Computed values

[r2SCAN+U] Cs2FeO4Ti [Cmc2_1]: average volume per atom = 20.4 Å3/atom
[rev-vdW-DF2] H2LiO2P [C2/m]: average volume per atom = 12.8 Å3/atom; vs observed: volume = 12.86 Å³/atom (293 K, diffraction)
[r²SCAN] CsNaS [P4/nmm]: average volume per atom = 30.3 Å3/atom; vs observed: volume = 30.43 Å³/atom (diffraction)
[PBE] orthorhombic AlO3Sm, spin-paired calculation: average volume per atom = 10.8 Å3/atom; vs observed: AlO3Sm (Pnma): volume = 10.46 Å³/atom (diffraction)
[r²SCAN] B2CeTc [Pnma]: average volume per atom = 13.0 Å3/atom
[r2SCAN+U] KMn2O4 [P2_1/m]: average volume per atom = 13.5 Å3/atom
[r²SCAN] CaPdZn [Pnma]: average volume per atom = 19.9 Å3/atom
[r²SCAN] NaO4PZn [P2_1/c]: average volume per atom = 11.9 Å3/atom; vs observed: volume = 12.75 Å³/atom (diffraction)
[r²SCAN] AlCsI4 [P2_12_12_1]: average volume per atom = 51.6 Å3/atom
[r²SCAN] AlMgN3Zn2 [P2/m]: average volume per atom = 11.3 Å3/atom
[r²SCAN] W2O5 [C2/c]: average volume per atom = 11.7 Å3/atom
[r²SCAN] TlYSn2S4 [R-3m]: average volume per atom = 26.1 Å3/atom
[r²SCAN] Cr5CsSe5Te3 [Cm]: average volume per atom = 24.9 Å3/atom
[r2SCAN+rVV10] BrFFe [Cm]: average volume per atom = 19.0 Å3/atom
[r²SCAN] BaFeK2S4 [C2]: average volume per atom = 28.1 Å3/atom
[HSE06] beta-Ca3N2: average volume per atom = 18.1 Å3/atom
[r2SCAN+U] MnFeO2 [P4/mmm]: average volume per atom = 10.6 Å3/atom
[r²SCAN] BiO6RuSr [P-31m]: average volume per atom = 14.8 Å3/atom
[r2SCAN+rVV10] Tl2BaPbSe4 [I222]: average volume per atom = 28.8 Å3/atom
[r2SCANh] scheelite-type BaWO4 [I41/a]: average volume per atom = 16.8 Å3/atom
[r²SCAN] LuAlO3 [Cmcm]: average volume per atom = 9.8 Å3/atom
[r²SCAN] GeO4Re [P2/c]: average volume per atom = 9.9 Å3/atom
[r²SCAN] AsBa6N3 [P6_3/m]: average volume per atom = 33.3 Å3/atom
[r²SCAN] Cr5GaGe2 [I4/mcm]: average volume per atom = 14.7 Å3/atom
[r²SCAN] Bi2Gd6Mn [P-62m]: average volume per atom = 29.9 Å3/atom
[r2SCAN+rVV10] AuKRb2Se2 [R3m]: average volume per atom = 35.6 Å3/atom
[r2SCAN+U] CaF6Sn [R-3]: average volume per atom = 17.1 Å3/atom
[r²SCAN] BrMg2N [P4/nmm]: average volume per atom = 17.7 Å3/atom
[r2SCAN+rVV10] Br3OW [P4_2/mnm]: average volume per atom = 24.6 Å3/atom
[PBE] KLiTe [P63/mmc]: average volume per atom = 31.9 Å3/atom; vs observed: KLiTe (P4/nmm): volume = 30.12 Å³/atom (diffraction)
[r²SCAN] KAuS2 [Cmcm]: average volume per atom = 31.1 Å3/atom
[PBE] MnCo [P4/mmm]: average volume per atom = 11.0 Å3/atom